At the r2SCAN+rVV10 level, trigonal Ge1 In1 Te3 (#162) shows a κ_L along c at 300 K (r2SCAN-BTE) of 0.76 W/m-K, a thermal-conductivity-weighted median phonon mean free path at 300 K from r2SCAN BTE calculations of 35.6 nm and a 4-phonon to total scattering rate ratio for heat-carrying modes (phonon BTE, r2SCAN, 300 K) of 7.0 %. Measurements on Ge1 In1 Te3 (R-3) find a thermal conductivity of 0.75 W/(m K) (polycrystal, 95% dense, 295 K, laser flash).

According to DFT-r2SCAN, rock salt SnSb (#225) has a magnetic moment of 0.00 μB per atom.

According to DFT-r2SCAN, orthorhombic C1 Co2 Nd2 Si1 (#71) has a G of 40 GPa and an E-modulus of 106 GPa.

At the DFT-r2SCAN level, triclinic Gd2 Mo4 O15 (#2) shows a G of 33 GPa and an E-modulus of 84 GPa.

According to DFT-r2SCAN, rhombohedral Bi6 O12 W1 (#148) has a theoretical density of 9.19 g/cm^3, an E_hull (compound itself excluded from the hull) of 13 meV/atom and a cohesive energy of 4.47 eV/atom.

At the Boltzmann equation in the hybrid HSE06 level, tetragonal Al2 Ge1 Te1 (#122) shows a ratio of coherences' conductivity κ_C to total lattice thermal conductivity at 300 K (Boltzmann equation, HSE06) of 0.63 %, a lattice thermal conductivity anisotropy κ_max/κ_min at 300 K (HSE06) of 1.08, a lowest principal lattice thermal conductivity κ_lat at T = 300 K with the HSE06 hybrid functional of 21.37 W/m-K, a mean relative phonon linewidth at 300 K (HSE06) of 0.7 % and an orientationally averaged κ_ph at T = 300 K from the BTE with HSE06 force constants of 22.47 W/m-K.

According to r2SCAN+rVV10, FeSbTe (P21/c) has a maximum directional lattice thermal conductivity at 300 K from the Boltzmann transport equation with r2SCAN of 18.61 W/m-K.

At the DFT-r2SCAN level, Sc3TiN4 (Pm-3m) shows a magnetic moment of 0.00 μB per atom.

At the r2SCANh level, monoclinic In2 O7 V2 (#12) shows a largest local moment of 0.79 μB and a saturation magnetization of 0.16 T.

At the r2SCANh level, orthorhombic Hg2 Mg1 Te3 (#44) shows a magnetic moment of 0.00 μB per atom.

According to r2SCAN, without spin-orbit coupling, at 300 K, monoclinic As1 Cd2 P3 Si2 (#5) has a DOS effective mass of electrons m_de of 0.38 m_e and a hole density-of-states effective mass of 0.41 m_e.

At the DFT-r2SCAN level, rhombohedral Ir2 Pd1 Sc4 (#166) shows a bulk modulus K of 128 GPa.

At the r2SCAN, harmonic level, FeCo6 (R-3) shows a frequency of the lowest-lying optic mode at the Brillouin-zone centre (r²SCAN, imaginary taken as negative) of 171 cm⁻¹, a r2SCAN wavenumber of the highest optical mode at Γ excluding the non-analytical term of 290 cm⁻¹, a lowest cell-doubling phonon frequency (r2SCAN, negative if imaginary) of 95 cm⁻¹, a r2SCAN most negative phonon frequency (0 if no imaginary modes) of 0 cm⁻¹, a highest lattice vibrational frequency from the r2SCAN meta-GGA of 306 cm⁻¹ and an average phonon frequency (r2SCAN) of 206 cm⁻¹.

According to HSEsol, ZrPtSn (F-43m) has a static dielectric constant ε_0 of 18.4.

At the r2SCAN+U level, LiNiCoF6 (P42nm) shows a min ω_opt(Γ) of 67 cm⁻¹.

According to DFT-r2SCAN, Sr2GeO4 (P21/c) has an ε_∞ (r2SCAN) of 3.22.